Computed values

Calculations on hafnium zirconium niobium nitride (HfZr2NbN4) in R3m, No. 160 (+1.5% uniaxial strain parallel to [0001]) with r²SCAN yield a density of electronic states g(E) within roughly 0.2 eV on either side of the Fermi level of 0.354 states/eV per atom, an elastic strain energy of 2.451 meV per atom and a uniaxial stress (+ tensile, − compressive) of 4.543 GPa. With Stillinger-Weber (force field), we obtain for 2H-ZnS (biaxially strained by +2% in the (0001) plane, cell otherwise fixed) a lowest zone-center optical phonon frequency (negative if imaginary) of 78.62 cm-1. With HSE06, we obtain for alpha-Ga2O3 a theoretical band gap of 4.5 eV. Measurements on it find a band gap of 5.1 eV (α, corundum). Calculations on cobalt vanadium oxide (Co4V2O9) in P-3c1, No. 165 with r²SCAN yield a magnetic moment of 0.0 μB per atom. Calculations on lanthanum yttrium scandium oxide (LaYSc2O6) in P-3m1, No. 164 (+3.6% shear, axes [11-20] and [0001]) with MACE-MPA-0+D3(BJ) (machine-learned potential) yield an elastic strain energy of 4.608 meV per atom and a shear stress component of 2.872 GPa. With WC, we obtain for Au3Cu in Pm-3m (+1% uniaxial strain along [001]) an average vF of 8.248 10⁵ m/s. With PET-OMAD-S (machine-learned potential), we obtain for ordered Zr0.5Hf0.5Si in Pmmm, No. 47 (remark: without LO-TO splitting) a highest phonon wavenumber at q = 0 (without LO–TO splitting) of 348 cm-1. With PBEsol, we obtain for In3PAsSb in P3m1, No. 156 a formation energy from the elements of -0.1 eV/atom. With LDA, we obtain for L12 MnNi3 in Pm-3m, No. 221 a magnetic moment of 1.2 μB per atom. In the lab, it shows a saturation moment per atom of 1.02 μB (atomically ordered). With PBE, we obtain for cubic perovskite CaSnO3 in Pm-3m a ρ_calc of 5.107 g/cc, a mean nearest-neighbour distance of 2.202 Å, a cell parameter a of 4.066 Å and an avg. NN distance at the Sn site (6 neighbors) of 2.033 Å. In experiments on CaSnO3 (Pm-3m), a = 3.945 Å (diffraction). In experiments on CaSnO3 (perovskite type, Pnma), the density is 5.572 g/cm³ (X-ray cell volume). With LDA, we obtain for indium aluminum antimonide (In2AlSb3) in I-4m2, No. 119 (remark: doubtful: it includes the strain energy of another functional's geometry) a formation energy from the elements of -0.1 eV/atom. With r²SCAN, we obtain for NaCl-type MgSe an average volume per atom of 20 Å3/atom.